First-principles data

| compound | symmetry | system | method | remark | result | measured |
|---|---|---|---|---|---|---|
| BiSbTe3 | P21/m | nanosheet, 2 ML | PBE+D3(BJ) | - | ionization potential (IP) 4.8 eV | - |
| ordered ThSe0.5S2.5 | Pm | nanosheet, 2 ML | r2SCAN+D3(BJ) | - | average nearest-neighbor distance ⟨d_NN⟩ 2.507 Å; out-of-plane distance between the outermost atoms 15.72 Å; mean layer spacing 9.301 Å | - |
| tantalum germanide Ta5Ge3 | Fmmm | neutral Ta vacancy defect (Vac_Ta) (11-fold site), 32-atom simulation cell, Ta-rich chemical potentials | PBE | - | formation enthalpy 2.0 eV | - |
| Cd3SSeTe | Imm2 | - | PET-OMAD-S (machine-learned potential) | - | incompressibility 49 GPa | - |
| niobium molybdenum nitride Nb7MoN8 | Pmm2 | neutral Nb vacancy defect (Vac_Nb) (site 5 of 5), 32-atom supercell, referenced to the pure elements | PET-MAD-S 1.6 (machine-learned potential) | - | formation enthalpy 1.9 eV | - |
| ordered In0.5Ga0.5AlO3 | R32 | - | SevenNet-0 (machine-learned potential) | - | incompressibility 197 GPa | - |
| ordered GaP0.5Sb0.5 | - | (11-20) slab, ~8 Å thick ({110} of the parent cubic lattice), outermost Sb replaced by Bi | PBE | - | computed band gap 0.8 eV | - |
| ilmenite-type MnNiO3 | R-3 | - | PBEsol | not the ground state; doubtful: the gap is so narrow that the bands may be crossed or inverted | computed band gap 0.1 eV | MnNiO3 (rhombohedral, R-3): band gap 2.2 eV (nanostructure, UV-visible absorption) |
| ordered W0.5Mo0.5Se0.25S0.75Te | - | nanosheet | r2SCAN | - | formation enthalpy -0.5 eV/atom | - |
| ordered FeNiAs0.5P0.5 | R-3m | (11-20) surface plane, 5.6 Å thick film | PW91 | doubtful: it includes the strain energy of another functional's geometry | surface formation energy 1.4 J m⁻² | - |
| Ta2VCN2 | P3m1 | - | PBEsol | - | near-Fermi-level density of states (DOS, window half-width ≈ 0.4 eV) 0.454 states/eV per atom | - |
| Pb2GeSi3C3Sn3 | Cm | - | LDA | - | formation enthalpy 0.6 eV/atom | - |